DFT results

[PBE] fluorite CaF2, at 8 GPa (remark: without LO-TO splitting): highest Γ-point phonon frequency = 350 cm⁻¹ [experimental value: CaF2 (fluorite, Fm-3m) at ambient pressure: highest zone-centre phonon 320 cm⁻¹ (Raman spectroscopy)]
[HSE06@PBE] 2H delafossite InAgO2: computed band-gap energy = 1.5 eV [experimental value: InAgO2 (α, delafossite, R-3m): band gap 1.92 eV]
[PBEsol] delafossite CuGaO2 (R-3m), +2% biaxial strain in the (0001) plane (remark: without LO-TO splitting): highest Γ-point phonon frequency = 694 cm⁻¹ [experimental value: unstrained CuGaO2 (rhombohedral delafossite, R-3m): highest zone-centre phonon 729 cm⁻¹ (Raman spectroscopy)]
[r²SCAN] MoTa2CN2 (Amm2): mean atomic volume = 11 Å3/atom
[LDA] Si2GeSn (P-4m2) (remark: doubtful: the gap is so narrow that the bands may be crossed or inverted): computed smallest valence-to-conduction band gap at the same k-point = 0.175 eV
[r²SCAN] TaZrSi2 (R-3m): elastic tensor component C13 = 115.5 GPa, elastic tensor component C33 = 184.3 GPa, elastic tensor component C44 = 105.1 GPa, isotropically averaged Drude plasma energy = 4.375 eV, intraband plasma energy for polarisation parallel to the basal plane = 4.383 eV, ħω_p,c = 4.361 eV
[PBE] ZrHf3N4 (Pm-3m): electronic density of states near the Fermi level (within about 0.2 eV) = 0.304 states/eV per atom
[r²SCAN] MoSiC2 (P6_3mc): mean atomic volume = 12 Å3/atom
[r²SCAN] CaC2 (I4/mmm): elastic tensor component C11 = 105.8 GPa, elastic tensor component C12 = 31.50 GPa, elastic tensor component C13 = 18.72 GPa, elastic tensor component C33 = 236.3 GPa, elastic tensor component C44 = -0.22 GPa
[revPBE] griceite (LiF), -0.5% biaxial strain in the (111) plane: effective mass of electrons = 0.90 m_0
[r²SCAN] TaNb3N4 (P-6m2): elastic tensor component C33 = 673.7 GPa, elastic tensor component C44 = 215.3 GPa, VRH Poisson's ratio = 0.235, isotropic aggregate VP = 7.919 km/s, aggregate shear-wave velocity VS = 4.658 km/s, θD from elastic constants = 698.8 K
[HSE06] NaCl-type SrS, at 2 GPa: computed smallest valence-to-conduction band gap at the same k-point = 3.851 eV [experimental value: SrS (NaCl type, Fm-3m) at ambient pressure: smallest direct gap 4.83 eV (single crystal, 2 K, direct gap at X point)]
[PBEsol] alpha-Ca, at 3 GPa: VRH Poisson's ratio = 0.358, isotropic aggregate VP = 4.441 km/s, aggregate shear-wave velocity VS = 2.089 km/s, θD from elastic constants = 213.3 K [experimental value: Ca (Fm-3m) at ambient pressure: Debye temperature 230 K (compiled low-temperature limit); Ca (fcc (A1), Fm-3m) at ambient pressure: longitudinal speed of sound 4180 m/s, or 4.18 km/s (348 K); Ca (fcc, Fm-3m) at ambient pressure: Poisson's ratio 0.31 (polycrystal); Ca (α (Cu type, fcc), Fm-3m) at ambient pressure: transverse speed of sound 2210 m/s, or 2.21 km/s]
[PBEsol] rock salt NaF, -3% uniaxial strain along [110]: theoretical density = 2.847 g/cm3, average nearest-neighbor distance ⟨dNN⟩ = 2.296 Å, min. F–1NN distance = 2.296 Å, maximum first-shell bond length around fluorine = 2.324 Å, mean transverse strain ε_trans = 0.784 % [experimental value: unstrained NaF (cubic, Fm-3m): density 2.79 g/cm³ (single crystal, 298 K)]
[PBEsol] Ga3AlP4 (P-43m): theoretical density = 3.702 g/cm3, average nearest-neighbor distance ⟨dNN⟩ = 2.358 Å, unit cell dimension a = 5.446 Å, average distance from Al to its 4 nearest neighbors = 2.361 Å, average distance from Ga to its 4 nearest neighbors = 2.357 Å
[LDA] GaSrGeH (P3m1), +1.5% biaxial strain in the (0001) plane: mean atomic volume = 18 Å3/atom
[LDA] GaAg2Sc (Fm-3m): elastic tensor component C44 = 57.15 GPa, VRH Poisson's ratio = 0.409
[PBEsol] B2 CoAl (Pm-3m), +0.75% uniaxial strain along [110]: electronic density of states near the Fermi level (within about 0.2 eV) = 0.407 states/eV per atom, isotropically averaged Drude plasma energy = 4.029 eV, bulk resistivity × MFP, directional mean = 17.09 10⁻¹⁶ Ω m², total energy per atom referenced to zero strain = 0.649 meV per atom, σ_uniaxial (tensile > 0) = 2.411 GPa
[PBE] VNbN2 (P-6m2): formation energy from the elements = -1.3 eV/atom
[PBEsol] Cd2STe (P-4m2): mean atomic volume = 29 Å3/atom
[PBEsol] B1 SrSe, +4.5% shear strain between [001] and [110]: isotropic aggregate VP = 4.256 km/s, aggregate shear-wave velocity VS = 2.502 km/s, θD from elastic constants = 266.6 K
[r2SCAN+D3(BJ)-ATM] Al2N (I4_1/amd): product of resistivity and electron mean free path along the c direction = 22.52 10⁻¹⁶ Ω m²
[PET-OMAD-S (machine-learned potential)] Al2SrSi2 (P-3m1): modulus of rigidity (Hill average) = 35.17 GPa, E_VRH = 87.66 GPa, elastic tensor component C11 = 116.0 GPa, elastic tensor component C12 = 36.54 GPa, elastic tensor component C13 = 32.24 GPa, elastic tensor component C33 = 88.86 GPa
[MEAM (force field)] alpha-Ti (P63/mmc), -2.4% biaxial strain in the (0001) plane: mean atomic volume = 17 Å3/atom [experimental value: unstrained Ti (P63/mmc): volume 17.66 Å³/atom (diffraction)]
[PET-OMAD-S (machine-learned potential)] BaFe2P2 (I4/mmm): bulk modulus B = 78 GPa
[HSE06@PBE] Li3Sb (Fm-3m), +3.6% shear strain between [001] and [110]: computed band-gap energy = 1.1 eV [experimental value: unstrained Li3Sb (β, Fm-3m): band gap 1.25 eV]
[GFN1-xTB (tight binding)] γ-CuI (F-43m): computed smallest valence-to-conduction band gap at the same k-point = 2.678 eV [experimental value: band gap 2.95 eV (sphalerite, 298 K, direct)]
[rSCAN] ZnCaSe2 (P3m1): formation energy from the elements = -1.3 eV/atom
[PBEsol] low-temperature Ir2LaSi2: electronic density of states near the Fermi level (within about 0.2 eV) = 0.386 states/eV per atom, modulus of rigidity (Hill average) = 109.0 GPa, E_VRH = 268.0 GPa, elastic tensor component C11 = 314.9 GPa, elastic tensor component C12 = 138.4 GPa, elastic tensor component C13 = 94.81 GPa
[GLLB-SC] antifluorite Li2Te, +2.4% uniaxial strain along [111], other dimensions held: computed smallest valence-to-conduction band gap at the same k-point = 5.091 eV
[PBE] B4P3N (P-43m): linear birefringence (e-ray index minus o-ray index) = 0.000
[PBE+D4] hcp Cd (P63/mmc), at 3 GPa (remark: without LO-TO splitting): highest Γ-point phonon frequency = 134 cm⁻¹